According to r2SCAN+rVV10, TaCuRhCo [Pmmm] (at 7.5 GPa) has a mean atomic volume of 12.7 Å³/atom.
At the PBEsol level, ordered In0.75Al0.25As [R3m] (biaxial ε∥ = -0.8%, (0001) plane) shows a ΔE vs. the undeformed cell of 1.361 meV/atom and a mean in-plane stress σ∥ (positive = tensile) of -1.011 GPa.
According to LAK, C1 O4 Si1 [P-6m2] (remark: doubtful) has a reciprocal of the direction-averaged inverse hole effective mass of 1.908 m0.
According to PBEsol, a nanosheet of ordered Hf0.5Zr0.5Se2 (uniaxial Δa/a0 = -3%, with a the shortest lattice vector) has a ΔE vs. the undeformed cell of 8.764 meV/atom and a σ2D (uniaxial, tensile positive) of -2.260 N/m.
At the WC level, O6 Sr2 Ti1 Zr1 [Fm-3m] shows a computed lowest direct bandgap of 2.358 eV.
According to PBEsol, Nb1 Ru1 [P4/mmm] ([110] axis strained uniaxially by +1%) has a mean atomic volume of 15.5 Å³/atom. When unstrained Nb1 Ru1 (P4/mmm) is measured, the volume is 15.21 Å³/atom (diffraction).
At the PBE level, Pb3 S2 Se1 [C2/m] shows an a-axis lattice constant of 14.24 Å, a lattice parameter b of 4.291 Å, a c lattice constant of 12.18 Å, a ρ_calc of 7.549 g/cc, a mean nearest-neighbour distance of 3.012 Å and a conventional-cell β of 115.3 degrees.
At the SevenNet-0 (machine-learned potential) level, BaSrF4 [P4/nmm] shows a mean atomic volume of 18.8 Å³/atom.
According to PBEsol, Pb2TiNbO6 [P4/mmm] has a net spin moment of 0.00 Bohr magnetons per atom.
According to PET-OMat-S+D3(BJ) (machine-learned potential), chromous iodide [P2_1] (biaxially strained by +4.5% in the (010) plane, cell otherwise fixed) has a ΔE vs. the undeformed cell of 23.59 meV/atom and a mean in-plane stress σ∥ (positive = tensile) of 2.404 GPa.
According to SevenNet-l3i5 (machine-learned potential), N4 Ta3 W1 [Imm2] has a mean atomic volume of 10.8 Å³/atom.
According to PBEsol, 2H-SiC [P63mc] (+0.75% biaxial strain in the (0001) plane) has a mean atomic volume of 10.5 Å³/atom. Experiment gives unstrained SiC (P63mc) a volume of 10.34 Å³/atom (diffraction).
According to PET-OMat-S (machine-learned potential), Ge1 Ni3 Pd1 Si3 [Pm] has a lowest optical phonon frequency at Γ (imaginary shown as negative) of 110.8 1/cm.
According to MACE-MPA-0 (machine-learned potential), Ti2Mo4Co7 [R3m] has a lowest optical phonon frequency at Γ (imaginary shown as negative) of 77.63 1/cm.
According to PBEsol, As1 In6 Sb5 [Cm] has a formation enthalpy of -0.08 eV per atom.
At the rigid-ion Morse (force field) level, O6 Sn1 Sr2 Zr1 [I4/m] shows a mean atomic volume of 13.7 Å³/atom.
According to PET-OMat-S (machine-learned potential), rock salt vanadium(III) nitride has an incompressibility of 283 GPa. When VN (B1, Fm-3m) is measured, the bulk modulus is 268 GPa (film on MgO substrate, may not reflect bulk value).
At the PBE+D3 level, As1 Sb3 Se3 [R3m] ([1-100] axis strained uniaxially by +1.2%) shows a computed lowest direct bandgap of 1.088 eV.
According to PBEsol, corundum divanadium trioxide (biaxial ε∥ = +1.5%, (0001) plane) has a maximum spin magnetic moment on a single atom of 1.026 Bohr magnetons, a ΔE vs. the undeformed cell of 3.961 meV/atom and a mean in-plane stress σ∥ (positive = tensile) of 4.634 GPa. Experimentally, unstrained V2O3 (R-3c) has an ordered moment of 1.2 μB (for V).
At the PET-OMat-S (machine-learned potential) level, TiNb3N2 [Imm2] shows a G_VRH of 62.57 GPa, a polycrystalline Young's modulus (Hill) of 169.1 GPa, a Poisson's ratio (Hill) of 0.351, a longitudinal wave speed cL in a polycrystal of 6.171 km/s, a polycrystalline shear wave velocity of 2.955 km/s and a Debye characteristic temperature from elastic data of 413.5 K.
At the PBE level, Ge1 O4 Zr1 [P-4m2] shows an effective mass of electrons of 0.25 m0.
According to PBE, Co4 Ni1 Rh2 [Imm2] has a DOS near EF (about ±0.2 eV) of 1.325 states/eV per atom, a near-EF spin polarization of -32.68 % and a maximum spin magnetic moment on a single atom of 1.832 Bohr magnetons.
At the HSE06 level, Li2 Nb1 O6 Ta1 [R3] shows a computed bandgap energy of 4.92 eV.
According to MACE-MPA-0 (machine-learned potential), AgCu2Ga [F-43m] has a mean atomic volume of 14.4 Å³/atom.